With r2SCAN's bands fitted to HSE06's (with spin-orbit coupling), we obtain for orthorhombic AIS (temperature: 600, bands: hse06, doping: 19) an Eg used (HSE06+SOC, < 0 for band overlap) of 1.62 eV. Calculations on triclinic Li₁₈ZnNi₃Mn₄(CO₃)₈F₁₈ [P1̄] with r2SCAN yield an E_form of -2.31 eV per atom. With r2SCAN, from the optical spectrum, we obtain for 3R-TaS2 [R3m] a plasma frequency of the conduction electrons of 3.02 eV. As measured, TaS2 (P63/mmc) has a plasma energy of 2.98 eV (single crystal, in the basal plane, in-plane reflectivity). Calculations on marshite (cuprous iodide) with r2SCAN yield a net magnetization of 0.00 μB/atom. Calculations on orthorhombic Gd₃ScO₆ [Cmc2₁] with r2SCAN (remark: the magnetic order is undecided) yield a largest atom-resolved magnetic moment of 6.86 μB, a spontaneous magnetization of 0.00 T and an energy by which FM order is favored over the best competing order of -4 meV per magnetic atom. With r2SCAN, we obtain for monoclinic MgV₆O₁₅ [Cm] a crystal density of 3.55 g/cm³, an energy above the lowest-energy combination of other phases of 52 meV atom⁻¹, an energy of cohesion of 5.84 eV per atom and a DOS at the Fermi level of 0.13 per eV per atom. Calculations on monoclinic Li₂PtO₃ (lithium platinate) [C2/m] (temperature: 300) with Boltzmann equation in PET-MAD, on a structure that the potential relaxed and DFT didn't yield an isotropic average of the lattice thermal conductivity κl at 300 K from MLP-based BTE calculations of 3.56 W/m-K, a BTE-calculated κ_latt in the direction of easiest heat flow at 300 K (ML interatomic potential) of 4.41 W/m-K, a smallest principal value of the MLIP-based BTE lattice thermal conductivity tensor at 300 K of 2.33 W/m-K, a max/min LTC anisotropy at 300 K (MLIP-BTE) of 1.89, a directionally averaged lattice thermal conductivity κL of the isotopically pure crystal at 300 K from the phonon BTE with an ML potential of 3.57 W/m-K and a MLIP-BTE average phonon linewidth normalized by frequency at 300 K of 6.69 %. Calculations on Ca₃In₂Si₃O₁₂ garnet with r2SCAN yield an E_form of -2.94 eV per atom. Calculations on monoclinic Pb₃In₂S₆ [C2/m] with r2SCAN yield a crystal density of 6.23 g/cm³, an energy above the lowest-energy combination of other phases of 74 meV atom⁻¹ and an energy of cohesion of 3.46 eV per atom. Calculations on cubic SbO₂ (antimony(III,V) oxide) [Fd3̄m] with r2SCAN+rVV10 yield an atomic volume of 17.3 Å³/atom. Measurements on SbO2 (Pna21) find a volume of 12.90 Å³/atom (diffraction). With Boltzmann equation in r2SCAN+U, we obtain for CsNaV2Si4O12 [C2/m] (temperature: 300) a mean relative phonon linewidth at 300 K (r2SCAN+U) of 1.0 % and a wave-like tunneling fraction of the lattice thermal conductivity at 300 K from the Boltzmann transport equation with r2SCAN+U of 4.34 %. With r2SCAN, we obtain for RhPtSi [F-43m] an atomic volume of 14.8 Å³/atom. Calculations on trigonal Ca₂InO(OH)₃ [P3m1] with r2SCAN yield an atomic volume of 14.0 Å³/atom. Calculations on CoTi2NbS6 [R-3] with r2SCAN yield an E_form of -1.30 eV per atom. With r2SCAN, we obtain for orthorhombic Li₃CaMgGe₄ [Amm2] a ratio of the two largest principal plasma energies (smaller/larger) of 1, a flat-surface absorptance averaged over the solar spectrum of 30 %, a daylight transmittance at a film thickness of 10 nm of 31 %, a localised surface plasmon Q factor (−ε1/ε2) for 633 nm light of 0.90, a reflectivity R(λ = 633 nm) of 73 % and a polarised reflectance contrast ΔR at 633 nm of 38 points. Calculations on monoclinic Y₂Os₃Ge₅ [C2/c] with r2SCAN yield a bulk modulus B of 154 GPa. Calculations on AuAlO2 [R-3m] (temperature: 300) with Boltzmann equation in r2SCAN yield a r2SCAN BTE lattice thermal conductivity at 300 K, averaged over x, y and z of 38.98 W/m-K, a smallest principal value of the lattice thermal conductivity tensor at 300 K from the Boltzmann transport equation with r²SCAN of 35.30 W/m-K, a κL,max/κL,min at 300 K (r2SCAN, BTE) of 1.16, a mean relative phonon linewidth at 300 K (BTE, r2SCAN) of 0.80 % and a fraction of the phonon thermal conductivity carried by interband tunneling at 300 K (r2SCAN BTE) of 0.39 %. Calculations on orthorhombic Pd₄BH₂ [Cmmm] with r2SCAN yield a crystal density of 9.59 g/cm³, an energy above the lowest-energy combination of other phases of 14 meV atom⁻¹, an energy of cohesion of 4.06 eV per atom and a DOS at the Fermi level of 0.20 per eV per atom. With r2SCANh, we obtain for Zn10Si9As4P12Te4 [I-4] a net magnetization of 0.00 μB/atom. Calculations on the tetragonal MgCd₂As₂(112) surface [I4₁/acd] with r2SCAN+rVV10 yield a surface energy of 0.55 J m⁻². Calculations on rhombohedral tin monotelluride with HSE06 yield a computed bandgap of 0.34 eV. Experiment gives SnTe (NaCl type, Fm-3m) a band gap of 0.18 eV (at L). With r2SCAN, we obtain for tetragonal PdPb₂Bi₂ [P4/nmm] a r2SCAN logarithmically averaged phonon energy ħω_log of 4.3 meV, an intrinsic London penetration depth calculated with r²SCAN of 51 nm, a r2SCAN superconducting coherence length in the clean limit of 68 nm, a relative spread of the superconducting gap Δk across the Fermi surface in r2SCAN of 25 % and a λ⟨ω²⟩ (r2SCAN) of 48 meV². Calculations on cubic LiScAl₂ [Fm3̄m] with r2SCAN+rVV10 yield an E_form of -0.25 eV per atom. With HSE06, we obtain for hexagonal indium zinc sulfide [P3̄m1] an assured conduction-band density of states effective mass at the HSE06 level of 0.28 mₑ, a HSE06 minimum same-k energy spacing from the lowest conduction band to the next near the conduction band minimum (up to 5 eV) of 0.58 eV and a larger of the average electron and hole effective masses in HSE06 of 3.39 mₑ.